Computed values

| Crystal | Symmetry | Method | Remark | Cell volume per atom [A^3/atom] | experiment |
|---|---|---|---|---|---|
| Sr2ZnWO6 | Fm-3m | DFT-PBEsol | - | 12 | volume = 12.59 Å³/atom (diffraction) |
| TiNiSi | P-62m | MACE-MPA-0 (machine-learned potential) | doubtful: it relaxed to a cell whose proportions differ from the given one's by over 8% | 13 | TiNiSi (Pnma): volume = 13.19 Å³/atom (diffraction) |
| diamond-cubic Ge | Fd-3m | SevenNet-l3i5 (machine-learned potential) | - | 24 | volume = 22.63 Å³/atom (298 K, diffraction) |
| NaLiTa2O6 | R3 | DFT-PBE | - | 12 | - |
| hexagonal La2O3 | - | DFT-PBEsol | - | 16 | La2O3 (Ia-3): volume = 18.62 Å³/atom (diffraction) |
| Mg3ZnO4 | Pm-3m | rigid-ion Morse (force field) | - | 9 | - |
| ZrSnSe4 | C2/m | PBE+D3(BJ) | - | 25 | - |
| Ta3Zr3Sn2 | Pmm2 | DFT-PBEsol | - | 20 | - |
| YTaO4 | P21 | DFT-PBE | - | 12 | YTaO4 (P2/c): volume = 12.21 Å³/atom (diffraction) |
| Zn5S2Se2Te | Imm2 | Stillinger-Weber (force field) | - | 23 | - |
| ordered RuGe0.5Si0.5 | P21 | MACE-MPA-0 (machine-learned potential) | - | 14 | - |
| ordered Si0.5Ge0.25Sn0.25 | Pmm2 | PET-OMAD-S (machine-learned potential) | - | 24 | - |
| Hf2As2BrI | Pmm2 | PBE+D3(BJ) | - | 27 | - |
| CaF2-type CoSi2 | - | PET-OMat-S (machine-learned potential) | - | 13 | volume = 12.87 Å³/atom (diffraction) |
| zinc-blende CdS | F-43m | PBEsol+D3(BJ) | - | 24 | volume = 24.81 Å³/atom (diffraction) |
| Co2Al3 | C2/m | DFT-PBEsol | - | 13 | - |